Calculated properties

## CdAl4 (R-3m), -1% uniaxial strain along [11-20]
GGA-PBEsol results
mean atomic volume: 17.4 Å^3/atom

## CuCoTi$_{2}$ (P4/mmm), -1% uniaxial deformation along [100]
r²SCAN results
mean atomic volume: 13.5 Å^3/atom

## CuInSSe (R3m), -1% uniaxial strain along [11-20]
GGA-PBE results
c lattice constant: 20.15 angstrom
D$_{calc}$: 5.133 g/cm3
average nearest-neighbor distance ⟨d$_{NN}$⟩: 2.440 angstrom
distance from selenium to the closest atom in its first coordination shell: 2.659 angstrom
maximum first-shell Se–neighbour separation r$_{max}$: 2.675 angstrom
average lateral strain: 0.307 %

## SnGeSi$_{6}$ (R3m)
r²SCAN results
computed direct gap E$_{g}$,dir: 0.426 eV

## spinel FeCr2S4 (Fd-3m), at 2 GPa
r²SCAN results
net magnetic moment μ: 0.29 Bohr magnetons per atom
experimental value: FeCr2S4 (spinel, Fd-3m) at ambient pressure: saturation moment per atom 0.227 μB

## V$_{2}$H (divanadium hydride) (I4$_{1}$/amd), (001)-plane biaxial strain: -2%
r²SCAN results
ε$_{zz}$ (z normal to the (001) plane): 1.354 %

## K2TlInO2Se2 (Pmm2)
GGA-PBEsol results
maximum first-shell Se–neighbour separation r$_{max}$: 2.641 angstrom

## MoTaSe$_{4}$ (P$\bar{6}$m2), biaxially strained by +2.4% in the (0001) plane, cell otherwise fixed
rev-vdW-DF2 results
DOS near E$_{F}$ (about ±0.2 eV): 0.447 states/eV per atom
strain energy E$_{s}$: 14.89 meV/atom
direction-averaged in-plane stress σ$_{ip}$ (positive for tension): 4.601 GPa

## AgCd2CCl (Imma), Ima2 order
r2SCAN+D3(BJ)-ATM results
formation energy from the elements: 0.16 eV per atom

## GeSiO$_{4}$ (P3), P3 configuration, 50% heteroatomic pairs
GGA-PBEsol results
remark: doubtful: it includes the strain energy of another functional's geometry
relative energy vs. P321 ordering: 4.147 meV/atom

## NiPtPdFe$_{3}$ (P3m1), same cell size and shape as Fe$_{3}$CoPtNi
GGA-PBE results
DOS near E$_{F}$ (about ±0.2 eV): 0.548 states/eV per atom
spin polarization near E$_{F}$: -23.05 %
maximum local spin moment: 2.703 μB

## Zn$_{3}$HgS$_{4}$ (P3m1), (0001)-plane biaxial strain: -1.5%
GGA-PBE results
computed direct gap E$_{g}$,dir: 0.759 eV

## AgLiSe (P4/nmm), biaxially strained by +2% in the (001) plane, cell otherwise fixed
GGA-PBEsol results
remark: doubtful: the gap is so narrow that the bands may be crossed or inverted
computed band gap E$_{g}$: 0.13 eV

## MgSnN$_{2}$ (magnesium tin nitride) (P3m1)
GGA-PBEsol results
minimum optical phonon frequency ω$_{min}$ at the Γ point (imaginary modes negative): 126.0 cm⁻¹

## fcc cobalt metal
EAM (force field) results
G$_{VRH}$: 59.92 GPa
Hill-averaged Young's modulus: 161.5 GPa
single-crystal elastic constant C11: 213.5 GPa
single-crystal elastic constant C12: 157.5 GPa
single-crystal elastic constant C44: 99.09 GPa
ν$_{H}$: 0.347
experimental value: Young's modulus 199.7 GPa (β (fcc), 298 K), C11 225 GPa (298 K), C12 160 GPa (298 K), C44 92 GPa (298 K), Poisson's ratio 0.337 (β (fcc), 298 K); Co (hcp, P63/mmc): shear modulus 76.4 GPa

## Hg$_{2}$STe (P3m1)
GGA-PBE results
mean atomic volume: 32.2 Å^3/atom

## FePd$_{2}$LiO$_{4}$ (C2/m)
GGA-PBEsol results
formation energy from the elements: -1.12 eV per atom

## SrCaFe2Bi4 (P4mm)
GGA-PBE results
remark: not the ground state
mean atomic volume: 27.6 Å^3/atom

## Ga$_{2}$NAs (P3m1), shear strain of +1.5% between the [11$\bar{2}$0] and [1$\bar{1}$00] directions
MACE-MPA-0 (machine-learned potential) results
strain energy E$_{s}$: 0.362 meV/atom
shear stress: 0.450 GPa

## tetragonal palladium difluoride
GGA-PBEsol results
minimum optical phonon frequency ω$_{min}$ at the Γ point (imaginary modes negative): -26.48 cm⁻¹

## Ge$_{3}$Si (R3m), (10$\bar{1}$0)-plane biaxial strain: -3%
GFN1-xTB (tight binding) results
minimum optical phonon frequency ω$_{min}$ at the Γ point (imaginary modes negative): 49.47 cm⁻¹

## Ga$_{3}$InSe$_{4}$ (P3m1), +2.4% [11$\bar{2}$0] uniaxial strain, lateral dimensions fixed
revPBE+D3(BJ) results
strain energy E$_{s}$: 4.628 meV/atom
uniaxial stress (tension positive): 1.908 GPa

## NbTa$_{3}$Zr$_{2}$N$_{6}$ (P$\bar{6}$m2)
SevenNet-l3i5 (machine-learned potential) results
G$_{VRH}$: 146.1 GPa
Hill-averaged Young's modulus: 375.7 GPa
single-crystal elastic constant C11: 478.7 GPa
single-crystal elastic constant C12: 192.2 GPa
single-crystal elastic constant C13: 195.2 GPa
single-crystal elastic constant C33: 506.6 GPa

## IrPdGeSi (Pmn2$_{1}$)
GGA-PBE results
mean atomic volume: 15.5 Å^3/atom

## Al$_{2}$Se$_{3}$ (aluminium selenide) (P$\bar{3}$m1)
PBE+D3(BJ) results
remark: doubtful
harmonic mean of the directional hole effective masses: 0.383 m0

## Al$_{2}$Mo (Fm$\bar{3}$m)
AM05 results
DOS near E$_{F}$ (about ±0.2 eV): 1.273 states/eV per atom
mean Fermi velocity ⟨v$_{F}$⟩: 3.342 10⁵ m/s
maximum local spin moment: 0.000 μB

## In$_{5}$YN$_{6}$ (P$\bar{3}$m1)
GW (G0W0 from PBE) results
computed direct gap E$_{g}$,dir: 0.852 eV

## Zn$_{5}$Mg$_{3}$O$_{8}$ (P3m1), P3m1 configuration, 38% heteroatomic pairs
MACE-MPA-0+D3(BJ) (machine-learned potential) results
mean atomic volume: 12.0 Å^3/atom

## Ti$_{2}$CdNiO$_{6}$ (R3), same cell size and shape as NiZnTi$_{2}$O$_{6}$
GGA-PBEsol results
net magnetic moment μ: 0.20 Bohr magnetons per atom

## Sn4S7Se (R3m), +2.4% uniaxial strain along [11-20]
LDA results
computed direct gap E$_{g}$,dir: 0.676 eV

## Pt$_{3}$FeZr$_{2}$ (R$\bar{3}$m)
GGA-PBE results
net magnetic moment μ: 0.34 Bohr magnetons per atom

## GeSi2N4 (Pm), +3% uniaxial strain along [010]
GGA-PBEsol results
computed band gap E$_{g}$: 3.23 eV